{"formula": "Zr2Mo3Cr", "sg": "R-3m", "xc": "DFT (r2SCAN)", "lattice parameter along the a axis [Å]": 5.328, "unit-cell edge length c [Å]": 12.76, "density [g/cm^3]": 8.291, "⟨dNN⟩ [Å]": 2.771, "mean Zr–neighbor distance (16 nearest neighbors) [Å]": 3.136}
{"formula": "TaNb2N5", "sg": "Cmc21", "xc": "DFT-PBEsol", "lattice parameter along the a axis [Å]": 3.872, "lattice constant b [Å]": 10.23, "unit-cell edge length c [Å]": 10.23, "density [g/cm^3]": 7.160, "⟨dNN⟩ [Å]": 1.990}
{"formula": "AlN", "sg": "F-43m", "xc": "DFT (r2SCAN)", "lattice parameter along the a axis [Å]": 4.370, "density [g/cm^3]": 3.262, "⟨dNN⟩ [Å]": 1.892, "mean N–neighbor distance (4 nearest neighbors) [Å]": 1.892, "measured": "a = 4.38 Å (zincblende); AlN (wurtzite, P63mc): density 3.26 g/cm³ (300 K)"}
{"formula": "Ti4C3N", "sg": "Pm-3m", "xc": "DFT (r2SCAN)", "lattice parameter along the a axis [Å]": 4.301, "density [g/cm^3]": 5.040, "⟨dNN⟩ [Å]": 2.151}
{"formula": "Sn4TiS4Se6", "sg": "P3m1", "case": "at 4 GPa", "xc": "r2SCAN+D3(BJ)", "lattice parameter along the a axis [Å]": 3.660, "unit-cell edge length c [Å]": 28.44, "density [g/cm^3]": 5.662, "⟨dNN⟩ [Å]": 2.584, "shortest Sn–neighbor distance in the first coordination shell [Å]": 2.561, "longest Sn bond length in the first coordination shell [Å]": 2.656}
{"formula": "SbSO", "sg": "I4/mmm", "case": "+2% uniaxial strain along [110]", "xc": "DFT (r2SCAN)", "lattice parameter along the a axis [Å]": 3.858, "unit-cell edge length c [Å]": 14.27, "density [g/cm^3]": 5.313, "⟨dNN⟩ [Å]": 2.207, "shortest O–neighbor distance in the first coordination shell [Å]": 2.283, "longest O bond length in the first coordination shell [Å]": 2.283}
{"formula": "Nb4Se3S", "sg": "P-6m2", "case": "at 10 GPa", "xc": "DFT (r2SCAN)", "lattice parameter along the a axis [Å]": 6.678, "unit-cell edge length c [Å]": 3.409, "density [g/cm^3]": 8.081, "⟨dNN⟩ [Å]": 2.516, "shortest Se–neighbor distance in the first coordination shell [Å]": 2.595, "longest Se bond length in the first coordination shell [Å]": 2.638}
{"formula": "HfPt2Ga", "sg": "P63/mmc", "case": "+1.5% biaxial strain in the (11-20) plane", "xc": "DFT (r2SCAN)", "lattice parameter along the a axis [Å]": 4.304, "unit-cell edge length c [Å]": 8.735, "density [g/cm^3]": 15.36, "⟨dNN⟩ [Å]": 2.637, "shortest Hf–neighbor distance in the first coordination shell [Å]": 2.831, "longest Hf bond length in the first coordination shell [Å]": 3.338}
{"formula": "In2SbTe", "sg": "P4/mmm", "xc": "DFT (r2SCAN)", "lattice parameter along the a axis [Å]": 4.353, "unit-cell edge length c [Å]": 6.126, "density [g/cm^3]": 6.853, "⟨dNN⟩ [Å]": 3.063}
{"formula": "Ga4SnSb2Te", "sg": "I-42m", "case": "at 4 GPa", "xc": "DFT (r2SCAN)", "lattice parameter along the a axis [Å]": 6.021, "unit-cell edge length c [Å]": 12.10, "density [g/cm^3]": 5.822, "⟨dNN⟩ [Å]": 2.587, "shortest Te–neighbor distance in the first coordination shell [Å]": 2.679, "longest Te bond length in the first coordination shell [Å]": 2.679}
{"formula": "Cu2CdSnS2Te2", "sg": "Fmm2", "xc": "DFT (r2SCAN)", "lattice parameter along the a axis [Å]": 8.352, "lattice constant b [Å]": 8.376, "unit-cell edge length c [Å]": 11.65, "density [g/cm^3]": 5.523, "⟨dNN⟩ [Å]": 2.451}
{"formula": "Sc3RhNi2", "sg": "P4/mmm", "xc": "DFT (r2SCAN)", "remark": "doubtful: the k-mesh, or the interpolation on it, may be too coarse", "lattice parameter along the a axis [Å]": 3.175, "unit-cell edge length c [Å]": 9.471}
{"formula": "KAuI2", "sg": "C2/m", "xc": "DFT-PBEsol", "lattice parameter along the a axis [Å]": 9.777, "lattice constant b [Å]": 5.647, "unit-cell edge length c [Å]": 8.519, "density [g/cm^3]": 3.745, "⟨dNN⟩ [Å]": 2.790, "avg. NN distance (I) [Å]": 2.538}
{"formula": "Ba2HFI2", "sg": "P-4m2", "case": "+1.6% uniaxial strain along [110]", "xc": "DFT (r2SCAN)", "lattice parameter along the a axis [Å]": 4.749, "unit-cell edge length c [Å]": 7.806, "density [g/cm^3]": 5.174, "⟨dNN⟩ [Å]": 2.998, "shortest F–neighbor distance in the first coordination shell [Å]": 2.713, "longest F bond length in the first coordination shell [Å]": 2.713}
{"formula": "GaAlP2", "sg": "P-4m2", "case": "+0.5% biaxial strain in the (001) plane", "xc": "DFT (r2SCAN)", "lattice parameter along the a axis [Å]": 3.883, "unit-cell edge length c [Å]": 5.433, "density [g/cm^3]": 3.216, "⟨dNN⟩ [Å]": 2.369, "shortest Ga–neighbor distance in the first coordination shell [Å]": 2.371, "longest Ga bond length in the first coordination shell [Å]": 2.371}
{"formula": "Hf3PtS3Se5", "sg": "P3m1", "case": "+2% biaxial strain in the (0001) plane", "xc": "r2SCAN+rVV10", "lattice parameter along the a axis [Å]": 3.761, "unit-cell edge length c [Å]": 23.31, "density [g/cm^3]": 7.105, "⟨dNN⟩ [Å]": 2.586, "shortest Se–neighbor distance in the first coordination shell [Å]": 2.508, "longest Se bond length in the first coordination shell [Å]": 2.686}
{"formula": "MgAg3", "sg": "I4/mmm", "xc": "DFT (r2SCAN)", "lattice parameter along the a axis [Å]": 4.129, "unit-cell edge length c [Å]": 8.185, "density [g/cm^3]": 8.278, "⟨dNN⟩ [Å]": 2.907}
{"formula": "HfPt4Se9Te", "sg": "P3m1", "case": "+0.8% biaxial strain in the (0001) plane", "xc": "r2SCAN+D3(BJ)", "lattice parameter along the a axis [Å]": 3.776, "unit-cell edge length c [Å]": 27.17, "density [g/cm^3]": 8.896, "⟨dNN⟩ [Å]": 2.563, "shortest Te–neighbor distance in the first coordination shell [Å]": 2.868, "longest Te bond length in the first coordination shell [Å]": 2.868}
{"formula": "HgMoO4", "sg": "C2/c", "case": "+1.6% uniaxial strain along [100]", "xc": "DFT (r2SCAN)", "remark": "doubtful: two programs disagree under PBEsol", "lattice parameter along the a axis [Å]": 11.46, "measured": "HgMoO4 (C2/c): a = 11.282, b = 6.055, c = 5.154 Å (structure determination, on the paper's own axes)"}
{"formula": "La2PtAuZn4", "sg": "Amm2", "xc": "DFT (r2SCAN)", "lattice parameter along the a axis [Å]": 7.065, "lattice constant b [Å]": 4.539, "unit-cell edge length c [Å]": 10.06, "density [g/cm^3]": 9.588, "⟨dNN⟩ [Å]": 2.740}
{"formula": "Sc3Ti3Ru2Al4", "sg": "I4/mmm", "xc": "DFT (r2SCAN)", "lattice parameter along the a axis [Å]": 4.536, "unit-cell edge length c [Å]": 19.49, "density [g/cm^3]": 4.874, "⟨dNN⟩ [Å]": 2.757, "shortest Sc–neighbor distance in the first coordination shell [Å]": 2.734, "longest Sc bond length in the first coordination shell [Å]": 3.433}
{"formula": "Nb10CoRh", "sg": "C2/m", "case": "+3% biaxial strain in the (100) plane", "xc": "DFT-PBEsol", "lattice parameter along the a axis [Å]": 8.808, "lattice constant b [Å]": 6.671, "unit-cell edge length c [Å]": 7.323, "density [g/cm^3]": 8.891, "⟨dNN⟩ [Å]": 2.753, "shortest Co–neighbor distance in the first coordination shell [Å]": 2.762}
{"formula": "ZrNbSn", "sg": "I4/mmm", "case": "+3% biaxial strain in the (110) plane", "xc": "DFT (r2SCAN)", "lattice parameter along the a axis [Å]": 4.084, "unit-cell edge length c [Å]": 16.04, "density [g/cm^3]": 7.525, "⟨dNN⟩ [Å]": 2.877, "shortest Sn–neighbor distance in the first coordination shell [Å]": 2.901, "longest Sn bond length in the first coordination shell [Å]": 3.046}
{"formula": "RaMg2S3", "sg": "Immm", "xc": "hybrid DFT (HSE06)", "lattice parameter along the a axis [Å]": 4.190, "lattice constant b [Å]": 5.239, "unit-cell edge length c [Å]": 12.99, "density [g/cm^3]": 4.319, "⟨dNN⟩ [Å]": 2.629, "mean S–neighbor distance (2 nearest neighbors) [Å]": 2.494}